LDA run on Hg2AsI(11-20) [R3m], 8.9-Å-thick slab finished: theoretical direct gap Eg,dir = 1.070 eV
vdW-DF-cx run on MoReS4 [Pm], sheet, 1 layer finished: E_vac − EF = 4.49 eV
HSE06@PBE run on NbTaLi2O6(11-20) [R-3], 5.2-Å-thick slab (remark: doubtful: the cells may differ in a second way, such as a distortion that only some of them made, so their differences needn't come from the stated change) finished: theoretical band gap Eg = 5.57 eV
PBE run on ZnMg [Pmma] finished: mean atomic volume = 18.0 Å3/atom
PBEsol run on GeHf3O8 [P-4m2] finished: mean atomic volume = 27.3 Å3/atom
EAM (force field) run on Al6Ag [R-3] finished: wavenumber of the lowest-lying optical phonon at the Brillouin zone centre (negative if imaginary) = 112.4 cm⁻¹
PBE run on Zn4Te3Se [P-43m] finished: ρ = 5.360 g/cm³, mean distance to the closest neighbouring atom = 2.584 Å, lattice parameter along the a axis = 6.074 Å, average bond length from Se to its 4 closest atoms = 2.536 Å, average bond length from Te to its 4 closest atoms = 2.663 Å
PBEsol run on Ga2MgO4 [R3m], neutral Mg monovacancy (4-fold site), 28-atom simulation cell finished: avg. 1NN radial relaxation around the defect (+ outward, − inward) = 0.091 Å, largest displacement magnitude among host-lattice atoms = 0.108 Å
MEAM (force field) run on γ-Ni(111), 7.9-Å-thick slab finished: E_surf = 1.60 J m⁻² [observed: Ni (Fm-3m): mean surface energy = 1.82 J/m²]
PBE run on GeSiCSn [R3m], (11-20) surface, 9.3 Å film (remark: doubtful: it includes the strain energy of another functional's geometry) finished: E_surf = 1.04 J m⁻²
PET-OMat-S (machine-learned potential) run on SnAu2S3 [Cc], neutral Au monovacancy (site 2 of 2), 36-atom supercell, referenced to the pure elements finished: formation energy E_f = 0.92 eV
SCAN run on ZrGe2SiO8(100) [Cmmm], 9.3-Å-thick slab finished: conduction band minimum below the vacuum level = 5.78 eV
PBE run on Pb2AlTaO6 [P4/mmm], Nb substituting for Ta, 1 in 4 finished: lattice parameter along the a axis = 3.986 Å, length of lattice vector c = 7.903 Å, avg. dopant–NN distance (6 neighbors) = 1.993 Å, atomic volume change ΔΩ/Ω0 = -0.078 %
PBE run on Cd2SSe [P-4m2], neutral S-on-Se antisite, 32-atom cell finished: theoretical maximum gap around the Fermi energy = 0.693 eV, theoretical electronic gap between occupied and empty levels = 0.693 eV
LDA run on Nb2PdS6 [C2/m], freestanding sheet, 1L finished: density of states within about 0.2 eV of the Fermi energy = 0.179 states/eV per atom
PBE run on rutile HfO2 [P42/mnm], (100) surface, 4.8 Å film finished: conduction band minimum below the vacuum level = 3.05 eV [observed: HfO2 (phase not stated): electron affinity = 2.7 eV]
rVV10 run on 3R-MoSSe, freestanding sheet, 1L (remark: doubtful) finished: E_vac − E_VBM = 5.39 eV
vdW-DF2 run on HgTaO3 [Pm-3m] (remark: doubtful) finished: density of states within about 0.4 eV of the Fermi energy = 0.330 states/eV per atom
MACE-MPA-0 (machine-learned potential) run on η-AuSn4 [Ccce] finished: mean atomic volume = 26.2 Å3/atom [observed: AuSn4 (Aea2): volume = 24.84 Å³/atom (diffraction)]
PBE run on SiP, C substitutional on P (site 2 of 3) in a sheet, substitution level 1/18 finished: E_vac − E_VBM = 5.30 eV
SevenNet-l3i5 (machine-learned potential) run on Hf4Ca3SnO12 [Im-3] finished: bulk modulus = 167 GPa
SevenNet-0 (machine-learned potential) run on AlBAsSb(11-20) [R3m], 3.9-Å-thick slab finished: E_surf = 0.25 J m⁻²
LDA run on AgCuAl3 [P3m1], neutral Cu-on-Ag antisite, 30-atom cell, from the pure elements (remark: doubtful: it includes the strain energy of another functional's geometry) finished: formation energy E_f = -0.24 eV
PBE+D3(BJ) run on Rb2S3(100) [Cmc21], 14.7-Å-thick slab (remark: doubtful: it includes the strain energy of another functional's geometry) finished: E_surf = 0.35 J m⁻²
PBEsol run on NbTaN2 [P-6m2] finished: density of states within about 0.4 eV of the Fermi energy = 0.098 states/eV per atom, Hill-averaged shear modulus GH = 242.2 GPa, Hill Young's modulus EH = 590.5 GPa, elastic stiffness constant C11 = 637.6 GPa, elastic stiffness constant C12 = 219.8 GPa, elastic stiffness constant C13 = 153.4 GPa
HSE06@PBE run on WZ InP(10-10), 10.9-Å-thick slab finished: theoretical band gap Eg = 1.54 eV [observed: InP (P63mc): band gap = 1.42 eV (nanostructure, 300 K, photoluminescence)]
r2SCAN+rVV10 run on TaTi2Se6 [C2/m], sheet, 1 layer finished: mean distance to the closest neighbouring atom = 2.553 Å, distance between the outermost atomic planes = 3.155 Å, lattice parameter along the a axis = 3.526 Å, unit-cell edge length b = 18.34 Å
PBEsol run on NbTaCN [R-3m] finished: density of states within about 0.2 eV of the Fermi energy = 0.287 states/eV per atom
PBEsol run on AlGaScN3 [I4mm], (001) biaxial strain, ε∥ = -2% finished: lattice parameter along the a axis = 2.987 Å, length of lattice vector c = 12.85 Å
PBE run on MoWN2 [Pmm2] finished: density of states within about 0.4 eV of the Fermi energy = 0.536 states/eV per atom, Hill-averaged shear modulus GH = 131.0 GPa, Hill Young's modulus EH = 350.0 GPa
MACE-MPA-0 (machine-learned potential) run on InTi2N3 [P-3m1] finished: mean atomic volume = 10.7 Å3/atom
PBE run on NiRuGe2(100) [P21], 4.8-Å-thick slab finished: E_vac − EF = 4.46 eV